Calculations on AlSi3C3N (P3m1) with DFT-r2SCAN yield a volume of 10 Å³/atom.

With r2SCAN+rVV10, we obtain for Cl36GdLiPb4Th6 (P3) a volume of 30 Å³/atom.

With DFT-r2SCAN, we obtain for BCa2HN2 (Pnma) a volume of 14 Å³/atom. As measured, it has a volume of 14.04 Å³/atom (diffraction).

Calculations on Cs2MnSe2 (Ibam) with r2SCAN+rVV10 yield a volume of 43 Å³/atom.

Calculations on AlC4Ru12Zr3 (P4/mmm) with DFT-HSE06 yield a volume of 13 Å³/atom.

Calculations on O56Sc16Si15Sn (R-3c) with DFT-r2SCAN yield a volume of 9 Å³/atom.

Calculations on V6MoS14 (P63/m) with r2SCAN+D4 yield a volume of 18 Å³/atom.

Calculations on BaSc4RuIr3 (P4/nmm) with DFT-r2SCAN yield a volume of 20 Å³/atom.